Within PET-OMAD-S (machine-learned potential), silver(I) perrhenate [I4<sub>1</sub>/a] ((100) plane strained biaxially by +3.6%) is found to have a cell volume per atom of 14 Å3/atom. As measured, unstrained AgReO4 (I41/a) has a volume of 14.18 Å³/atom (297 K, diffraction).

Within LAK, In<sub>2</sub>AlSb<sub>3</sub> [P3m1] (uniaxially strained by +2% along [11-20]) is found to have an energy difference ΔE with respect to the unstrained lattice of 2.875 meV atom⁻¹ and a longitudinal stress in uniaxial tension (+) or compression (−) of 1.323 GPa.

Within PBE0@PBE, niobyl arsenate [P4/nmm] (uniaxially strained by +2% along [110]) is found to have a calculated energy gap of 5.9 eV.

NbTiN<sub>2</sub> [C2] was studied in PBEsol, where its D(E) averaged from about 0.4 eV below to about 0.4 eV above E<sub>F</sub> equals 0.426 states/eV per atom.

Pt<sub>2</sub>Al<sub>3</sub> [P-3m1] was studied in LDA, where its D(E) averaged from about 0.2 eV below to about 0.2 eV above E<sub>F</sub> equals 0.177 states/eV per atom.

Within PBEsol, Ag3CuSn4 [P-3m1] is found to have a cell volume per atom of 21 Å3/atom.

Within PET-MAD-S 1.6 (machine-learned potential), GeScInTe<sub>4</sub> [Cccm] is found to have a formation energy of -0.6 eV per atom.

Pb<sub>4</sub>FeTaO<sub>8</sub> [Cmmm] was studied in r2SCAN (remark: doubtful: it includes the strain energy of another functional's geometry), where its formation energy equals -1.8 eV per atom.

A freestanding sheet of molybdenum(IV) selenide was studied in PBEsol, where its mean in-plane stiffness (2D Young's modulus) equals 113.5 N/m.

cubic lead(II) titanate (initial space group: Pm-3m) was studied in GW (G0W0 from PBE), where its calculated energy gap equals 2.8 eV.

Within PBEsol, NaLiTa2O6 [Fm-3m] (at 2.5 GPa) is found to have a lowest zone-center optical phonon frequency (negative if imaginary) of -200.4 cm⁻¹.

Within PBE0+D3(BJ), Zn<sub>2</sub>InAl<sub>3</sub>O<sub>8</sub> [Cm] is found to have a calculated energy gap of 4.6 eV.

TiCrP [P-62m] (at 15 GPa) was studied in r2SCAN, where its cell parameter a equals 6.266 Å, its unit cell dimension c equals 3.152 Å, its ρ equals 6.082 g/cc, its mean nearest-neighbor separation equals 2.349 Å, its shortest bond length from P to its first coordination sphere equals 2.245 Å and its longest center-to-vertex distance in the P coordination polyhedron equals 2.473 Å. Experiment gives TiCrP (P-62m) at ambient pressure a = 6.4, c = 3.29 Å (diffraction).

Within HSE06@PBE, B1 gallium mononitride ((001) plane strained biaxially by -4.5%) (remark: doubtful: the step to a band edge, which was taken from another method's bands, may not hold here) is found to have a calculated energy gap of 1.4 eV. Experimentally, unstrained GaN (wurtzite, P63mc) has a band gap of 3.42 eV (300 K).

TaSi<sub>4</sub>C<sub>5</sub> [P3m1] was studied in r2SCAN+rVV10, where its D(E) averaged from about 0.2 eV below to about 0.2 eV above E<sub>F</sub> equals 0.256 states/eV per atom.

Within r2SCAN, disodium disilicate [P4/mmm] ((100) plane strained biaxially by -0.5%) is found to have a calculated lowest direct band-gap energy E<sub>dir</sub> of 3.256 eV.